## tetragonal TiGeSe (P4/nmm)
r²SCAN results
formation energy: -0.86 eV per atom

## tetragonal Nb5Si3 (niobium silicide) (I4/mcm)
r²SCAN results
formation energy: -0.69 eV per atom
experiment: formation enthalpy -516.8 kJ/mol (powder, 298 K, direct synthesis calorimetry)

## β-B2O3 (Cmc2_1)
r²SCAN results
formation energy: -2.53 eV per atom
experiment: B2O3 (phase not stated): formation enthalpy -1273.5 kJ/mol (298.15 K)

## cubic HgIn2S4 (mercury indium sulfide) (Fd-3m)
r²SCAN results
formation energy: -0.64 eV per atom

## breithauptite (NiSb) (P6_3/mmc)
r²SCAN results
formation energy: -0.25 eV per atom
experiment: formation enthalpy -70.61 kJ/mol (powder, 298 K, high-temperature direct synthesis calorimetry)

## MnNi6Ge (P4/mmm)
r²SCAN results
formation energy: -0.20 eV per atom

## tetragonal Ti2CuSi2 (titanium copper silicide) (P4/mbm)
r²SCAN results
formation energy: -0.58 eV per atom

## trigonal intermetallic K2Ba2Pt (P-3m1)
r2SCAN+rVV10 results
formation energy: -0.40 eV per atom

## trigonal CuAg18N6Se5O18 (P3)
r²SCAN results
formation energy: -0.02 eV per atom

## FeB-type YPt (Pnma)
r2SCAN+rVV10 results
formation energy: -1.32 eV per atom
experiment: formation enthalpy -208 kJ/mol (powder, direct synthesis calorimetry at 1473 K)

## monoclinic SrScF5 (strontium scandium fluoride) (C2/c)
r²SCAN results
formation energy: -4.26 eV per atom

## orthorhombic TiSn7O16 (titanium tin oxide) (Immm)
r²SCAN results
formation energy: -2.04 eV per atom

## orthorhombic KY2CuS4 (potassium yttrium copper sulfide) (Cmcm)
r2SCAN+rVV10 results
formation energy: -1.95 eV per atom

## monoclinic Fe8Al2Si (iron aluminum silicide) (C2/m)
GGA-PBEsol results
formation energy: -0.23 eV per atom

## Pb24HfTi7O40 (P1)
r2SCANh results
formation energy: -1.93 eV per atom

## orthorhombic HgNaAsO4 (Cmcm)
r²SCAN results
formation energy: -1.33 eV per atom